Computed values

According to BEEF-vdW, B2 RhAl has a ΔE_f of -1.08 eV/atom. As measured, RhAl (Pm-3m) has a formation enthalpy of -212.7 kJ/mol (powder, direct synthesis calorimetry). According to HSEsol, the erbium aluminum oxide Er3Al5O12 [Ia-3d] has a ΔE_f of -3.54 eV/atom. According to PBEsol, MgGa2S4 [C2/c] has a static dielectric constant of 10.1. According to PBEsol, the thallium tantalum sulfide Tl3TaS4 [I-43m] has a computed smallest direct gap of 2.42 eV. Measurements on Tl3TaS4 (I-43m) find a band gap of 2.7 eV (optical absorption edge). At the PBE+D3 level, the gadolinium boride GdB6 [Pm-3m] (remark: in its own antiferromagnetic order) shows a magnetic moment per atom of 0.00 μB per atom. According to LAK, the rubidium silver vanadium sulfide Rb2AgVS4 [Fddd] has an average volume per atom of 28.9 Å³ per atom. Measurements on Rb2AgVS4 (Fddd) find a volume of 28.16 Å³/atom (diffraction). According to r²SCAN+rVV10, cubic CaF2 has a static dielectric constant of 7.0. As measured, CaF2 (Fm-3m) has a static permittivity of 6.64 (303 K). According to PBE+D3, Pb5Ge3O11 [P3] has a computed band gap of 2.45 eV. Experiment gives it a band gap of 3.2 eV (single crystal, approximate). At the PBE+D3 level, the tungsten oxide W18O49 [P2/m] shows an average volume per atom of 13.3 Å³ per atom. When W18O49 (P2/m) is measured, the volume is 13.13 Å³/atom (diffraction). At the PBE0, Reuss's bound, as under hydrostatic pressure level, the potassium lead chloride KPb2Cl5 [P21/c] (remark: it relaxed far from the starting structure) shows a K_0 of 17 GPa. At the HSE06+D3 level, GdPt intermetallic [Pnma] shows a unit-cell parameter a of 6.912 Å, a unit cell dimension b of 4.500 Å and a cell length c of 5.511 Å. Experiment gives it a = 7.164, b = 4.458, c = 5.574 Å (diffraction, on the paper's own axes). According to r²SCAN+rVV10, Ni3(BO3)2 [Pnnm] has a cohesive energy (E_c) of 5.89 eV/atom. At the optB88-vdW level, Fe2BP3O12 [P63/m] shows a computed band gap of 1.28 eV. At the r2SCAN level, zincblende BeSe [F-43m] shows a cohesive energy (E_c) of 4.10 eV/atom. In the lab, it shows a cohesive energy of 725 kJ/mol, or 3.76 eV per atom (heats of formation). At the HSE06 level, orthorhombic ZnSb shows an elastic constant C33 of 96.2 GPa, an elastic constant C44 of 22.5 GPa and an elastic constant C66 of 36.6 GPa. According to vdW-DF3-opt2, AgAsSe2 [R-3m] has a computed band gap of 0.00 eV. As measured, AgAsSe2 (rocksalt (B1), Fm-3m) has a band gap of 0.9 eV. At the HSE06 level, Ti3O5(OH)2 [C2/m] shows a computed band gap of 4.89 eV. As measured, Ti3O5(OH)2 (layered trititanate, C2/m) has a band gap of 3.65 eV (nanostructure, UV-vis diffuse reflectance). At the HSE06+D3 level, D8m V5Si3 shows a magnetic moment per atom of 0.00 μB per atom. At the PBE level, tetragonal Na3SbS4 [P-421c] shows a ΔE_f of -0.77 eV/atom. At the PBEsol-1/2 level, the thallium bismuth sulfide TlBiS2 [R-3m] (structure relaxed with r2SCAN+rVV10) shows a computed smallest direct gap of 1.71 eV. In the lab, it shows a band gap of 0.4 eV. At the PBEsol level, cubic GaMo4S8 shows a ΔE_f of -0.87 eV/atom. According to HSEsol, vacancy-ordered double perovskite Rb2TeBr6 [Fm-3m] has an average volume per atom of 34.2 Å³ per atom. According to LAK, half-Heusler HfPtSn has an average volume per atom of 21.9 Å³ per atom. Experimentally, it has a volume of 20.94 Å³/atom (diffraction). At the PBE0 level, SbSeI [Pnma] (remark: the highest of several in any direction) shows a longitudinal-optical (LO) phonon frequency at the Brillouin zone center of 235 cm-1.